| crystal | space group | case | measured | functional | result |
|---|---|---|---|---|---|
| cyclododecasulfur (sulfur) | - | - | - | r²SCAN+D4 | net moment 0.00 μB per atom |
| Cr4Pd | I4/mmm | - | - | r²SCAN+rVV10 | shear modulus 83 GPa; Young's modulus 201 GPa |
| Y2Ti2Si3 | C2/c | - | - | r2SCAN | largest atomic moment 1.08 μB; magnetisation 0.15 T; size of the spin polarisation at Fermi level 10 %; lead of parallel spins over the best other order 5 meV per magnetic atom |
| monoclinic Se₄Br₂ | C2, monoclinic | - | - | r²SCAN+rVV10 | energy of formation -0.05 eV per atom |
| tetragonal CsMnIrH₆ | P4/nmm, tetragonal | - | - | r2SCAN | net moment 0.00 μB per atom |
| CuFeO2 | P42/mmc | - | CuFeO2 (delafossite, rhombohedral, R-3m): saturation moment per atom = 1.25 μB (powder, in a saturating field, 8 K, pulsed-field magnetization) | r²SCAN+U | net moment 0.00 μB per atom |
| orthorhombic germanium disulfide (GeS₂) | F222, orthorhombic | - | GeS2 (phase not stated): band gap = 3.4 eV | HSE06 | computed band gap 3.74 eV |
| monoclinic BaNi₂Fe₂N₄ | P2₁/m, monoclinic | - | - | r2SCAN | largest atomic moment 2.91 μB; magnetisation 0.00 T; size of the spin polarisation at Fermi level 0.00 %; lead of parallel spins over the best other order -200 meV per magnetic atom |
| orthorhombic CuNi₄Se₅ | Cmcm, orthorhombic | - | - | r²SCAN+rVV10 | largest atomic moment 1.03 μB; magnetisation 0.00 T; size of the spin polarisation at Fermi level 0.00 % |
| Ba2LaTaO6 | P21/c | - | - | HSE06 | computed band gap 5.11 eV |
| rhombohedral VMo₂C₂ | R-3m, rhombohedral | - | - | PBEsol | bulk modulus 300 GPa |
| InGeTe | R-3m | (0001) surface | - | r²SCAN+rVV10 | ionization potential 5.35 eV |